AuTeI (P21/c) / r2SCAN0 / volume: 35.0 Å3/atom; vs experimental value: volume = 32.36 Å³/atom (diffraction)
spinel CdCr2S4 (Fd-3m) / r2SCAN / volume: 19.4 Å3/atom; vs experimental value: volume = 19.05 Å³/atom (diffraction)
vacancy-ordered double perovskite Cs2TeBr6 / rev-vdW-DF2 / volume: 36.0 Å3/atom; vs experimental value: volume = 35.85 Å³/atom (diffraction)
Ni4B3 (nickel boride) (#62) / PET-OMATPES (a learned potential that was trained on r2SCAN), at its own relaxed structure and not DFT's / volume: 8.2 Å3/atom; vs experimental value: volume = 8.36 Å³/atom (diffraction)